In the lab, NbAs2 (C2/m) shows a = 9.354, b = 3.381, c = 7.799 Å (on the paper's own axes). In the lab, unstrained NbAs2 (monoclinic, C2/m) shows a density of 7.41 g/cm³.
Q: What does PBEsol give for NbAs2 [C2/m] (+0.5% uniaxial strain along [100])?
A: The lattice constant a is 9.381 Å, the lattice constant b is 3.361 Å, the lattice constant c is 7.775 Å, the density is 7.561 g/cm³, the mean distance to the nearest neighbour is 2.602 Å and the shortest distance from As to its first shell of neighbours is 2.460 Å.

Task: estimate the PBE result for Zr2TiSiO8 [Cmmm].
Answer: lattice constant a 6.557 Å, lattice constant b 6.649 Å, lattice constant c 6.142 Å, density 4.792 g/cm³, mean distance to the nearest neighbour 1.903 Å and shortest distance from Si to its first shell of neighbours 1.826 Å

Task: estimate the optB88-vdW result for a sheet of GeSe (-1.6% uniaxial strain in its plane, at right angles to a shortest lattice vector) (remark: doubtful).
Answer: electron affinity 4.08 eV

Q: What does PBEsol give for Ga2AlSbAs2 [P3m1]?
A: The bulk modulus is 63 GPa.

Q: What does PBEsol give for Mg2Cd2Te3Se [C2] ((001) plane strained biaxially by -1%)?
A: The hole mass (harmonic mean over directions) is 0.281 m_e, the energy relative to the unstrained cell is 1.085 meV/atom and the mean in-plane stress, positive in tension is -0.500 GPa.

Task: estimate the PBE+U result for Mn6CdO8 [Fm-3m].
Answer: net magnetic moment 1.73 μB per atom

Task: estimate the PBE+D3(BJ) result for Al4Se3S [P3m1] ((0001) plane strained biaxially by +1.5%).
Answer: mean electron effective mass 0.70 electron masses

Task: estimate the PET-MAD-S 1.6 (machine-learned potential) result for TaNb2N3 [R32] (-3% biaxial strain in the (0001) plane, other dimensions held).
Answer: energy relative to the unstrained cell 44.02 meV/atom and mean in-plane stress, positive in tension -22.86 GPa

Q: What does PBE give for cubic perovskite cesium strontium fluoride?
A: The volume is 22.3 Å³ per atom.

Q: What does SevenNet-0 (machine-learned potential) give for ZrGe2Si3N8 [C2]?
A: The lowest optical phonon at the zone centre (negative if imaginary) is 111.4 cm⁻¹.

Q: What does r2SCAN give for Zr3CN2 [C2/m] (ordered, space group C2/m, 50% unlike pairs)?
A: The lattice constant a is 10.36 Å, the lattice constant b is 4.622 Å, the lattice constant c is 6.557 Å, the density is 6.994 g/cm³, the mean distance to the nearest neighbour is 2.295 Å and the β of the conventional cell is 108.4 °.

Q: What does PBEsol give for the scandium copper indium oxide ScCu3In2O6 [C2/m]?
A: The mean electron effective mass is 0.62 electron masses.